rhombohedral ordered Sc0.5Al0.5N (R3m, no. 160), (11-20) face, thickness t = 9.8 Å by PBE → ionisation energy 4.2 eV
monoclinic CdTiCl6 (cadmium titanium chloride) (C2, no. 5), free-standing 2D crystal, 1 ML by PET-MAD-S 1.6+D3(BJ) (machine-learned potential) → cleaving energy 0.2 J/m^2
Ni3Sn (Pmmn) by PBE (remark: doubtful) → density of electronic states g(E) within roughly 0.2 eV on either side of the Fermi level 0.644 states/eV per atom
hexagonal TaSSe (P6_3mc, no. 186), H_i⁰ defect, supercell size: 24 atoms by PBE+D3(BJ) → density of electronic states g(E) within roughly 0.4 eV on either side of the Fermi level 0.527 states/eV per atom
L21 NbRu2Al by PBE → E_f -0.6 eV atom⁻¹
monoclinic SnGe2N4 (P2_1/m, no. 11), (010) face, thickness t = 8.0 Å by r2SCAN → surface energy 1.9 J/m^2
rutile SnO2 (P42/mnm), (100) surface, 12.1 Å film by PBE+D3(BJ) → ionisation energy 8.1 eV [experiment: SnO2 (rutile, P42/mnm): ionisation energy = 8.5 eV]
orthorhombic lead(II) selenide (PbSe) (Cmcm, no. 63), free-standing 2D crystal, 1 ML by optB88-vdW → directional harmonic mean hole mass ⟨1/mh*⟩⁻¹ 0.149 m0
cubic antiperovskite MgCNi3, S_C defect, 1/8 substitution by PBE (remark: doubtful: it includes the strain energy of another functional's geometry) → substitutional energy -0.3 eV
α-magnesium dichloride, Li_i⁰ defect, 36-site supercell, μ_Mg at the Mg-rich limit by SevenNet-l3i5+D3(BJ) (machine-learned potential) → formation energy E_f -1.5 eV
delafossite LaCuO2 (R-3m), neutral Cu interstitial, under -1.5% of biaxial strain in the (0001) plane (on the ordered crystal's own axes), 28-atom cell by PBEsol+U → cell spin magnetic moment 1 μ_B, maximum spin magnetic moment on a single atom 0.161 μ_B
monoclinic GeSiN2O (P2_1, no. 4), (100) face, thickness t = 19.2 Å by PBEsol → CBM depth below vacuum 3.9 eV
cubic Hf3InN4 (hafnium indium nitride) (Pm-3m, no. 221), V_Hf⁰ defect, 32-atom simulation cell, with respect to the elemental phases by PBE (remark: doubtful) → formation energy E_f 1.4 eV
monoclinic Al2InGa3P6 (aluminum indium gallium phosphide) (Cm, no. 8) by PBE (remark: doubtful: it includes the strain energy of another functional's geometry) → E_f -0.3 eV atom⁻¹
WSSe, free-standing 2D crystal by PBEsol (remark: doubtful) → CBM depth below vacuum 4.2 eV
epsilon-tantalum mononitride (P-62m, no. 189), (10-10) face, thickness t = 7.5 Å by revPBE → density of electronic states g(E) within roughly 0.2 eV on either side of the Fermi level 0.379 states/eV per atom
rhombohedral GeBi2Te4 (R-3m, no. 166), Ge_i⁰ defect, 28-atom simulation cell, with respect to the elemental phases by optB88-vdW (remark: doubtful: it includes the strain energy of another functional's geometry) → formation energy E_f 2.0 eV
trigonal ordered AlAs0.5P0.5 (P3m1, no. 156) by r2SCAN → calculated largest gap near EF 1.575 eV, calculated energy separation between the highest filled and lowest empty states 1.575 eV
Si7C (P-43m), neutral C-on-Si antisite (next to 1 C), 32-atom cell, Si-rich by PET-OMAD-S (machine-learned potential) → formation energy E_f 0.6 eV
Mg2SnGeO4 (Pm) by SevenNet-l3i5 (machine-learned potential) → E_f -1.8 eV atom⁻¹
tetragonal Ga2AlAs3 (gallium aluminum arsenide) (I-4m2, no. 119), (100) face, thickness t = 8.1 Å by LDA → surface energy 0.8 J/m^2
monoclinic ordered In0.25Ga0.5Al0.25Sb (Cm, no. 8) by SevenNet-l3i5 (machine-learned potential) → average volume per atom 31 Å^3/atom
tetradymite-type Sb2SeTe2, free-standing 2D crystal, N = 3 layers by HSE06 → CBM depth below vacuum 4.4 eV
tetragonal zirconium trialuminide by EAM (force field) → average volume per atom 18 Å^3/atom [experiment: volume = 17.34 Å³/atom (diffraction)]